Calculated properties

Calculations on Cs$_3$NbO$_8$ (I$\bar{4}$2m) (on the lattice of Rb3NbO8) with PBE yield a ⟨d$_{NN}$⟩ of 1.885 Å and an avg. 1NN shell distance (Cs site) of 3.122 Å. With PBEsol, we obtain for Li$_4$ZnGeO$_4$ (C2/m) an average of the 2 shortest interatomic distances from the Zn site of 1.776 Å. Calculations on AgAuO (Cmme) with PBEsol yield a volume of 17 A^3/atom. With PBE, we obtain for β-NiGa an incompressibility of 152 GPa. With PBEsol, we obtain for ordered Mg$_{0.25}$Hg$_{0.5}$Zn$_{0.25}$Se (P$\bar{4}$m2) a volume of 27 A^3/atom. With PBEsol, we obtain for LiFe$_6$Ga$_4$ (R$\bar{3}$m) (-1.5% biaxial strain in the (0001) plane) a strain along the (0001) plane normal of 0.602 %. With PW91, we obtain for La4Ti3O12 (R-3) a computed E$_g$^dir of 3.009 eV. In the lab, it shows a band gap of 3.95 eV (powder, diffuse reflectance onset). Calculations on MgPbF6 (P4/mmm) with PBE (remark: doubtful) yield a DOS within ~0.2 eV of E$_F$ of 0.374 states/eV per atom.